Simulation summary

formula	symmetry	case	functional	remark	result	measured
VTaHfC3	P3m1	on the lattice of VTaNbC3	PBEsol	-	product of resistivity and electron mean free path along the c direction 17.94 10⁻¹⁶ Ω m²	-
rhombohedral MnFeCo3Ni3	R-3m	(0001) in-plane biaxial strain of +1.6%	PBE	-	net magnetization 1.44 Bohr magnetons per atom	-
tetragonal Fe5Co4Ni	P4/mmm	-	PBEsol	-	a-axis length 2.819 Å; unit-cell parameter c 13.81 Å; density 8.685 g/cm3; nearest-neighbor distance averaged over all atoms 2.421 Å; smallest first-neighbour distance of cobalt 2.410 Å; longest Co–neighbour distance in the first coordination sphere 2.819 Å	-
rhombohedral Nb4ZrCN4	R3m	at 7.5 gigapascals	PBE	-	calculated E_gap 0.00 eV	-
tetragonal SrCaTa2O6	P4/mmm	-	SCAN	-	density of states within about 0.2 eV of the Fermi energy 0.243 states/eV per atom	-
GaAs	-	-	PBEsol	-	modulus of rigidity (Hill average) 43.26 GPa; aggregate Young's modulus Y (VRH) 107.5 GPa; C11 109.8 GPa; C12 49.59 GPa; C44 55.17 GPa	shear modulus 46.6 GPa, Young's modulus 116 GPa, C11 118.8 GPa (single crystal, 298 K, adiabatic), C12 53.8 GPa (zinc blende, 300 K), C44 59.4 GPa (at room temperature, on a single crystal)
β-quartz SiO2	-	uniaxial [1-100] strain of +1.5%	r2SCAN	-	average electron effective mass 0.52 m_0	SiO2 (amorphous): electron mass 0.5 m_e (film, tunnelling effective mass, thermally grown thin oxide, Fowler-Nordheim tunnelling)
tetragonal Na2NiO2	I4/mmm	-	PBE	-	density 2.314 g/cm3; nearest-neighbor distance averaged over all atoms 1.965 Å; a-axis length 4.481 Å; unit-cell parameter c 9.770 Å; shortest Ni–X distance (X any atom) 1.702 Å	-
monoclinic InScTe3	Cc	-	PBE	-	calculated E_gap 1.11 eV	-
orthorhombic Hf4CN2	F222	-	PET-OMat-S (machine-learned potential)	-	average volume per atom 13.6 Å^3/atom	-
rhombohedral Pt3NiAl4	R3	uniaxial [11-20] strain of +3%	PBE	-	average volume per atom 14.5 Å^3/atom	-
trigonal WVSe3Te	P3m1	-	rev-vdW-DF2	-	net magnetization 0.14 Bohr magnetons per atom	-
trigonal PbGeSi2O8	P3m1	-	PBEsol	-	harmonic mean of the directional hole effective masses 2.303 m_0	-
orthorhombic PbAs2S4	Pnma	-	LDA	-	average electron effective mass 0.25 m_0	-
PbSe	-	isolated sheet, ΔL/L_0 = +1% along the in-plane direction orthogonal to a shortest lattice vector, other dimensions clamped	rVV10	-	EA 3.49 eV	-
orthorhombic ScHf2NbO8	Cmm2	-	PBE	doubtful: it includes the strain energy of another functional's geometry	E_f -3.30 eV/atom	-